| Crystal | Symmetry | System | measured | Theory | Atomic volume [Å³ per atom] |
|---|---|---|---|---|---|
| Ta3AgSi | Cm, No. 8 | - | - | r²SCAN | 16.8 |
| Nb4V12SiB9 | P4/mcc | - | - | r²SCAN | 11.1 |
| FeScGaAlN4 | P21, No. 4 | - | - | r²SCAN | 11.8 |
| ZnMn4O5 | P63mc, No. 186 | - | - | r2SCAN+U | 13.0 |
| Cu2ZrGeO6 | C2/m, No. 12 | - | - | r2SCAN+U | 12.4 |
| NiHf2O5 | P21/c, No. 14 | - | - | r2SCAN+U | 11.0 |
| Sc3TiMnP5 | P3m1 | - | - | r2SCAN+rVV10 | 17.3 |
| Ba4Mn6BiSbAs6 | Immm | - | - | r²SCAN | 25.8 |
| KSbO3 | R-3 | - | volume = 15.11 Å³/atom (diffraction) | r2SCAN+rVV10 | 15.2 |
| Hf5Ni7Cu5Al3 | R3m, No. 160 | - | - | PBEsol | 13.6 |
| rhombohedral Al4C3 | - | - | volume = 11.42 Å³/atom (diffraction) | r2SCAN+rVV10 | 11.4 |
| YCoTiI7 | C2/m, No. 12 | - | - | r2SCAN+U+rVV10 | 36.5 |
| Ti2VFe3Ge3 | Pnma, No. 62 | - | - | r²SCAN | 14.0 |
| HfSbSiSe6 | P21/c, No. 14 | spin-restricted | - | r2SCAN+rVV10 | 26.2 |
| W6B | Amm2, No. 38 | - | - | r²SCAN | 14.7 |
| norbergite-type Al3BO6 | - | - | - | r²SCAN | 8.3 |